When BaCaAl₄O₈ [Pm, monoclinic] (biaxially strained by -2.25% in the (100) plane) is calculated with SCAN, the calculated minimum direct energy gap is 5.031 eV.

When HfVPt₂Se₈ [P2/m, monoclinic] (ferromagnetic (010) sheets with alternating magnetization) is calculated with rVV10, the net magnetization is 0.00 μB per atom.

When YbBiO₄ [I4₁/amd, tetragonal] is calculated with mBJ (remark: 4f levels left out), the calculated VBM–CBM gap is 2.35 eV.

When an isolated sheet of Hg₆TeS₃Se₂ is calculated with SCAN, the electron effective mass m* is 0.23 m_e.

When Ag₂NiAl₄ [R3̄m, rhombohedral] is calculated with GGA-PBEsol, the ΔE_f is -0.17 eV/atom.

We ran GGA-PBEsol on FePtPdNi [Pmm2, orthorhombic] (biaxially strained by -2.4% in the (100) plane) and found that its lattice parameter along the a axis is 3.872 Å, its b-axis length is 3.683 Å, its lattice constant c is 10.77 Å, its crystallographic density D_x is 13.49 g/cm^3, its ⟨d_NN⟩ is 2.539 Å and its shortest center-to-vertex distance in the Ni coordination polyhedron is 2.485 Å.

We ran DFT-LDA on RuAl3 [P63/mmc] and found that its average volume per atom is 14.9 Å³ per atom.

We ran r²SCAN on AlSb [R3̄m, rhombohedral] (P = 2 GPa) and found that its average volume per atom is 21.9 Å³ per atom. As measured, AlSb (F-43m) at ambient pressure has a volume of 28.86 Å³/atom (diffraction).

When CoPt₂ [I4/mmm, tetragonal] is calculated with EAM (force field), the average volume per atom is 13.6 Å³ per atom.

When Li₂MnSiSe₄ [I4̄2m, tetragonal] is calculated with HSE, the calculated VBM–CBM gap is 2.97 eV.

We ran HSE on Rb₂K₂AuBr₂Cl [P2/m, monoclinic] and found that its calculated minimum direct energy gap is 3.732 eV.

When LiFeBr2I2 [C2] (-1.5% biaxial strain in the (001) plane) is calculated with HSEsol, the directionally averaged hole effective mass (harmonic mean) is 2.558 m_e and the largest atomic spin magnetic moment is 3.949 Bohr magnetons.

When HfTi₃Si₂ [Fmm2, orthorhombic] is calculated with r²SCAN-L (remark: doubtful: it includes the strain energy of another functional's geometry), the ΔE_f is -0.64 eV/atom.

When Ca₃WO₆ [Fm3̄m, cubic] (P = 3 GPa) is calculated with GGA-PBEsol (remark: doubtful), the directionally averaged hole effective mass (harmonic mean) is 1.451 m_e.

We ran GW (G0W0 from r²SCAN) on La₂TaNbO₈ [P2, monoclinic] (strained +0.75% in shear between [100] and [010]) and found that its calculated VBM–CBM gap is 5.39 eV.

We ran r²SCAN on Ca₈Mg₅Zn [Cmmm, orthorhombic] (P = 4 GPa) (remark: doubtful) and found that its lattice parameter along the a axis is 5.132 Å, its b-axis length is 30.16 Å and its lattice constant c is 5.131 Å.

When Ti₅C₂N₃ [Immm, orthorhombic] is calculated with GGA-PBEsol, the ΔE_f is -1.55 eV/atom.

We ran GGA-PBEsol on HfNbN [P4/nmm] and found that its incompressibility is 224 GPa.

When ScSn2TaO6 [Fm-3m] is calculated with HSE, the electron effective mass m* is 0.26 m_e.

When TiCo₄Ge₃ [I4/mmm, tetragonal] is calculated with optB88-vdW, the net magnetization is 0.35 μB per atom.

When Co₅PdNi₂ [R3m, rhombohedral] (P = 5 GPa) is calculated with GGA-PBEsol, the relative volume change is -2.015 %.

We ran r²SCAN on TiWCSi [R3m, rhombohedral] (biaxially strained by +2.4% in the (0001) plane) and found that its near-Fermi-level density of states (DOS, window half-width ≈ 0.2 eV) is 0.586 states/eV per atom, its average Fermi velocity is 3.512 10⁵ m/s, its E_strain is 8.508 meV atom⁻¹ and its mean biaxial stress (tension positive) is 4.619 GPa.

We ran r²SCAN+D3(BJ) on C₅H₅FIN [P2₁/m, monoclinic] and found that its average volume per atom is 13.6 Å³ per atom.

We ran MACE-MPA-0 (machine-learned potential) on Pd₂PtZn₂O₈ [C2/m, monoclinic] and found that its average volume per atom is 11.9 Å³ per atom.

We ran r²SCAN+D3(BJ) on Sn3PtS2Se6 [P2/m] and found that its average volume per atom is 24.3 Å³ per atom.

We ran SOGGA on TaAs₂ [C2/m, monoclinic] (ε = +3% along [010], all other strain components zero) and found that its E_strain is 11.31 meV atom⁻¹ and its uniaxial tensile stress (negative in compression) is 6.771 GPa.

We ran GGA-PBEsol on EuNi [Cmcm, orthorhombic] and found that its crystallographic density D_x is 8.386 g/cm^3, its ⟨d_NN⟩ is 2.634 Å, its lattice parameter along the a axis is 3.991 Å, its b-axis length is 10.41 Å, its lattice constant c is 4.016 Å and its average distance from the Ni site to its 9 nearest neighbors is 2.831 Å.

When Cu₂PbSeS₂ [Cc, monoclinic] is calculated with SOGGA, the near-Fermi-level density of states (DOS, window half-width ≈ 0.4 eV) is 0.541 states/eV per atom.

When FeCoNi₃ [Cmcm, orthorhombic] is calculated with GGA-PBEsol, the average volume per atom is 10.6 Å³ per atom.

When Hf₅C₄O [R3̄m, rhombohedral] (uniaxial strain ε = -3% along [112̄0]) is calculated with PET-MAD-S 1.6 (machine-learned potential), the average volume per atom is 12.2 Å³ per atom.

We ran GGA-PBEsol on FeIr3 [P63/mmc] (remark: not the ground state) and found that its net magnetization is 0.63 μB per atom.

When TaP [Fm3̄m, cubic] is calculated with PET-OMat-S (machine-learned potential), the elastic-constant Debye temperature T_D is 341.4 K.